DFT results

## O1 P1 Ru1 Y1 (#129), biaxially strained by +1% in the (001) plane, cell otherwise fixed
HISS results
calculated Eg: 0.00 eV

## Fe2 S2 Se1 Te1 (#6)
HSE06 results
remark: doubtful
calculated Eg: 0.34 eV

## Ag1 F2 K1 (#51)
HSE12s results
calculated Eg: 3.47 eV

## Hg4CdSe2Te3 (R3m), on the lattice of Hg4ZnSe2Te3
HSE06 results
calculated Eg: 0.00 eV

## Ag2 Ge1 Mg1 Se4 (#5)
HSE06 results
calculated Eg: 1.58 eV

## alpha-MnMoO4-type CrVO4 (C2/m)
PBE0 results
calculated Eg: 4.05 eV
expt.: CrVO4 (phase II): band gap = 2.6 eV

## Al1 F6 Ni1 Tl1 (#149), biaxially strained by +3.6% in the (0001) plane, cell otherwise fixed
mBJ results
calculated Eg: 6.42 eV

## Ni1 Pt2 (#71), ferromagnetic (001) planes stacked antiferromagnetically
PBEsol results
calculated Eg: 0.00 eV

## La2NiSb (Pnma), -1% uniaxial strain along [001]
PBEsol results
calculated Eg: 0.00 eV

## Mn1 Ni4 Pd4 (#139)
HSE12s results
calculated Eg: 0.00 eV

## Al2 Co1 O8 S1 (#65), (001) in-plane biaxial strain of +1.6%
HSE06 results
calculated Eg: 1.77 eV

## Mg1 Pt2 Zr1 (#131)
HSE06 results
calculated Eg: 0.00 eV

## N1 Nb1 O2 Sr1 (#46), at 10 GPa
r2SCAN results
calculated Eg: 1.51 eV
expt.: N1 Nb1 O2 Sr1 (perovskite) at ambient pressure: optical gap = 1.8 eV

## As1 In6 N4 P1 (#156), (0001) in-plane biaxial strain of +2%
HSE06 results
calculated Eg: 0.00 eV

## copper germanium selenide (#9)
r²SCAN0 results
remark: doubtful
calculated Eg: 1.17 eV
expt.: band gap = 0.81 eV (300 K, optical absorption edge)

## LiBSe2 (I-42d)
HSE06 results
calculated Eg: 2.84 eV

## Ga3 S4 (#12)
HSE06 results
calculated Eg: 0.00 eV

## alpha-niobium dioxide, biaxially strained by +1% in the (001) plane, cell otherwise fixed
r2SCAN results
calculated Eg: 0.68 eV
expt.: unstrained NbO2 (I41/a): band gap = 0.88 eV

## Pt2 S6 Zr1 (#12)
HSE06 results
calculated Eg: 1.75 eV

## ordered In0.25Al0.75P (#38), (100) in-plane biaxial strain of +1%
r²SCAN0 results
calculated Eg: 2.85 eV

## tungsten dioxide (#15)
LDA results
calculated Eg: 0.00 eV

## Mg2 N4 Si1 Sn1 (#121), +1% strain applied along the [001] axis
BLYP+D3(BJ) results
calculated Eg: 1.58 eV

## C3H9Br2IS (#15)
PBEsol results
calculated Eg: 2.33 eV

## Al1 V2 (#139), with the lattice vectors of Nb2Al
HSE06 results
calculated Eg: 0.00 eV